Calculated properties

Sn3PtSe8 [C2/m], sheet, 2 layers | vdW-DF-cx | computed smallest valence-to-conduction band gap at the same k-point: 0.740 eV
ordered In₀.₅Ga₀.₂₅Al₀.₂₅N [No. 156], (112̄0) slab, 6.7 Å film | PBE0@PBE | computed smallest valence-to-conduction band gap at the same k-point: 2.588 eV
beta-antimony sesquioxide, (0 0 1) slab, 5.4 Å film | PBEsol+D3(BJ) | computed smallest valence-to-conduction band gap at the same k-point: 0.416 eV [measured: bulk Sb2O3 (orthorhombic, Pccn): optical gap 3.3 eV]
wurtzite cadmium(II) telluride, (112̄0) slab, 11.6 Å film | HSE06@PBE | computed smallest valence-to-conduction band gap at the same k-point: 2.034 eV [measured: CdTe (P63mc): band gap 1.47 eV (film, UV-Vis absorption)]
KSbS₂ [No. 15], (0 0 1) slab, 14.8 Å film | PBE | computed smallest valence-to-conduction band gap at the same k-point: 1.444 eV [measured: bulk KSbS2 (C2/c): band gap 1.67 eV (polycrystal, 300 K, database entry flagged as not calculated)]
Zn2CdHg3Te6 [Cm], (010) surface, 20.1 Å film | LDA | computed smallest valence-to-conduction band gap at the same k-point: 0.822 eV
ordered In₀.₅Ga₀.₅Se [No. 164], 2D sheet, 2 layers | HSE06@PBE | computed smallest valence-to-conduction band gap at the same k-point: 1.861 eV
ordered AlP₀.₂As₀.₈ [No. 44], (1 0 0) slab, 6.0 Å film | LDA | computed smallest valence-to-conduction band gap at the same k-point: 0.509 eV
Al₂PCl [No. 31], 2D sheet, 2 layers | RPBE+D3 | computed smallest valence-to-conduction band gap at the same k-point: 1.846 eV
ordered K₀.₄Na₀.₆Cl [No. 139], (1 0 0) slab, 4.2 Å film | PBEsol | computed smallest valence-to-conduction band gap at the same k-point: 4.637 eV
ordered W₀.₅Mo₀.₅Te₂ [No. 12], 2D sheet, 2 layers | HSE06@PBE (remark: doubtful: the step to a band edge, which was taken from another method's bands, may not hold here) | computed smallest valence-to-conduction band gap at the same k-point: 1.490 eV
tetragonal rutile tin(IV) oxide, (1 1 0) slab, 6.8 Å film | HSE06@PBE | computed smallest valence-to-conduction band gap at the same k-point: 2.729 eV [measured: bulk SnO2 (tetragonal, P42/mnm): band gap 3.6 eV]
ordered InTe₀.₂₅Se₀.₆₂₅S₀.₁₂₅ [No. 6], 2D sheet, 1 layer | PBE0@PBE | computed smallest valence-to-conduction band gap at the same k-point: 2.929 eV
nantokite (copper monochloride), (1 1 0) slab, 13.1 Å film | GLLB-SC | computed smallest valence-to-conduction band gap at the same k-point: 2.733 eV [measured: bulk CuCl (zincblende, F-43m): band gap 3.4 eV]
titanium(IV) oxide(B) [No. 12], (1 0 0) slab, 11.7 Å film | PBEsol | computed smallest valence-to-conduction band gap at the same k-point: 3.001 eV [measured: bulk TiO2 (anatase, I41/amd): smallest direct gap 3.5 eV]
ordered Ge₀.₅SiSn₀.₅C [No. 156], (112̄0) slab, 5.2 Å film | PBE+D3(BJ) (remark: doubtful: the gap is so narrow that the bands may be crossed or inverted) | computed smallest valence-to-conduction band gap at the same k-point: 0.079 eV
ordered Cd₀.₅Hg₀.₅S [No. 31], (1 0 0) slab, 4.2 Å film | PBEsol | computed smallest valence-to-conduction band gap at the same k-point: 1.882 eV
InAl₂As₃ [No. 156], (112̄0) slab, 4.1 Å film | r2SCAN | computed smallest valence-to-conduction band gap at the same k-point: 2.315 eV
ordered In₀.₂Ga₀.₄Al₀.₄As [No. 160] | PBEsol | computed smallest valence-to-conduction band gap at the same k-point: 0.361 eV
zinc silicon nitride [No. 160], (112̄0) slab, 6.2 Å film | PBE0@PBE | computed smallest valence-to-conduction band gap at the same k-point: 3.467 eV
Zn3SeTe2 [P3m1], (11-20) surface, 8.5 Å film | r2SCAN | computed smallest valence-to-conduction band gap at the same k-point: 2.215 eV
WMoS3Se [Cm] | PBE+D3(BJ) | computed smallest valence-to-conduction band gap at the same k-point: 1.503 eV
zircon-type hafnium(IV) silicate, (1 1 0) slab, 4.7 Å film | PBE0@PBE | computed smallest valence-to-conduction band gap at the same k-point: 6.453 eV
SrGaAl₂As [No. 156], (112̄0) slab, 4.2 Å film | LDA | computed smallest valence-to-conduction band gap at the same k-point: 0.693 eV